First-principles data

crystal & space group & case & measured & functional & remark & result \\
\hline
ordered Sn0.3Ge0.3Si0.4 & Cm & substitutional Al on the Ge site (next to 1 Ge, 1 Si and 2 Sn), site fraction 1/9 & - & r²SCAN & - & a 13.78 angstrom; cell length b 4.082 angstrom; c-axis lattice parameter 10.16 angstrom; avg. dopant–NN distance (4 neighbors) 2.544 angstrom; volumetric strain based on volume per atom 0.224 % \\
Y4SeS2 & R-3m & substitutional P on the S site, site fraction 1/8 & - & r²SCAN & - & a 3.915 angstrom; c-axis lattice parameter 38.52 angstrom; avg. dopant–NN distance (6 neighbors) 2.734 angstrom; volumetric strain based on volume per atom 0.557 % \\
TaNbAsP & Pc & substitutional Ti on the Ta site (site 1 of 2), site fraction 1/8 & - & r²SCAN & - & a 4.792 angstrom; cell length b 9.588 angstrom; c-axis lattice parameter 6.270 angstrom; avg. dopant–NN distance (6 neighbors) 2.559 angstrom; volumetric strain based on volume per atom -0.120 % \\
MgO (magnesium oxide) & P3m1 & substitutional H on the O site (site 4 of 6), site fraction 1/24 & - & r²SCAN & - & a 3.280 angstrom; c-axis lattice parameter 15.46 angstrom; avg. dopant–NN distance (4 neighbors) 2.122 angstrom; volumetric strain based on volume per atom 1.337 % \\
ordered MgSe0.5Te0.5 & I-42d & - & - & HSE & - & a 6.213 angstrom; c-axis lattice parameter 12.37 angstrom; density ρ 3.550 g/cm^3; average distance from each atom to its closest neighbor 2.641 angstrom; shortest interatomic distance d_min 2.593 angstrom \\
ZrCu2Sn & P63/mmc & substitutional Ta on the Zr site, site fraction 1/8 & - & r²SCAN & - & a 4.290 angstrom; c-axis lattice parameter 8.383 angstrom; avg. dopant–NN distance (14 neighbors) 2.969 angstrom; volumetric strain based on volume per atom -0.829 % \\
Au5Cu3 & P4/mmm & - & - & r²SCAN & - & a 2.869 angstrom; c-axis lattice parameter 14.87 angstrom \\
SrGa2B2O7 & R32 & Ge substituting for Ga, 12.5% Ge & - & r²SCAN & - & a 4.936 angstrom; c-axis lattice parameter 25.10 angstrom; avg. dopant–NN distance (4 neighbors) 1.892 angstrom; volumetric strain based on volume per atom 0.477 % \\
HfPdGe & P63mc & substitutional In on the Ge site, site fraction 1/12 & - & r²SCAN & - & a 4.280 angstrom; c-axis lattice parameter 6.670 angstrom; avg. dopant–NN distance (10 neighbors) 2.877 angstrom; volumetric strain based on volume per atom 1.143 % \\
Li2PbSnS2Se2 & P2 & - & - & GGA-PBEsol & - & a 6.809 angstrom; cell length b 6.840 angstrom; c-axis lattice parameter 7.940 angstrom; density ρ 5.046 g/cm^3; average distance from each atom to its closest neighbor 2.516 angstrom; cell angle beta (conventional cell) 90.02 deg \\
Li5CrCl8 & Cmmm & - & - & r²SCAN & - & a 7.209 angstrom; cell length b 10.11 angstrom; c-axis lattice parameter 7.190 angstrom \\
V5Se4 & I4/m & - & - & r²SCAN & - & a 9.264 angstrom; c-axis lattice parameter 3.340 angstrom; density ρ 6.611 g/cm^3; average distance from each atom to its closest neighbor 2.483 angstrom; average distance from Se to its 6 nearest neighbors 2.524 angstrom \\
FeIrMnGa & F-43m & - & - & GGA-PBEsol & - & a 5.908 angstrom; density ρ 12.01 g/cm^3; average distance from each atom to its closest neighbor 2.558 angstrom; average distance from Ga to its 8 nearest neighbors 2.558 angstrom \\
1T-titanium diselenide & - & - & a = 3.536, c = 6.021 Å (powder X-ray diffraction) & rVV10 & - & a 3.581 angstrom; c-axis lattice parameter 6.061 angstrom \\
CoRh2S4 & Fd-3m & substitutional As on the S site, 6.25% As doping & - & GGA-PBEsol & - & a 9.535 angstrom; avg. dopant–NN distance (4 neighbors) 2.358 angstrom; volumetric strain based on volume per atom 0.654 % \\
W5Ag3 & Immm & - & - & r²SCAN & - & a 3.308 angstrom; cell length b 4.573 angstrom; c-axis lattice parameter 17.15 angstrom; density ρ 15.91 g/cm^3; average distance from each atom to its closest neighbor 2.665 angstrom; shortest interatomic distance d_min 2.623 angstrom \\
Al2BP2As & P3m1 & Sb substituting for As (next to 4 Al), 1 in 8 & - & r²SCAN & - & a 3.723 angstrom; c-axis lattice parameter 18.60 angstrom; avg. dopant–NN distance (4 neighbors) 2.513 angstrom; volumetric strain based on volume per atom 1.251 % \\
BiNiF6 & R-3 & - & - & r²SCAN & doubtful & a 5.289 angstrom \\
Ag5PO4Se & P4/nmm & - & - & r²SCAN & - & a 6.873 angstrom; c-axis lattice parameter 7.286 angstrom \\
Ag3Al5 & P2/m & - & - & r²SCAN & - & a 6.651 angstrom; cell length b 2.988 angstrom; c-axis lattice parameter 6.945 angstrom \\
MgLa4Cu & P4/mmm & - & - & r²SCAN & - & a 3.782 angstrom; c-axis lattice parameter 12.98 angstrom; density ρ 5.754 g/cm^3; average distance from each atom to its closest neighbor 3.297 angstrom; shortest interatomic distance d_min 3.161 angstrom \\
Zr4NbC2N3 & R3m & Sn substituting for Zr (site 2 of 4), 25% Sn & - & r²SCAN & - & a 3.287 angstrom; c-axis lattice parameter 44.63 angstrom; avg. dopant–NN distance (6 neighbors) 2.812 angstrom; volumetric strain based on volume per atom 14.22 % \\
Li2ZnSi & F-43m & - & - & GGA-PBEsol & - & a 5.976 angstrom; density ρ 3.340 g/cm^3; average distance from each atom to its closest neighbor 2.588 angstrom; shortest interatomic distance d_min 2.588 angstrom \\
NaAuC2 & P4/mmm & substitutional Zn on the Au site, site fraction 1/16 & - & r²SCAN & - & a 3.710 angstrom; c-axis lattice parameter 5.182 angstrom; avg. dopant–NN distance (2 neighbors) 1.879 angstrom; volumetric strain based on volume per atom -1.325 % \\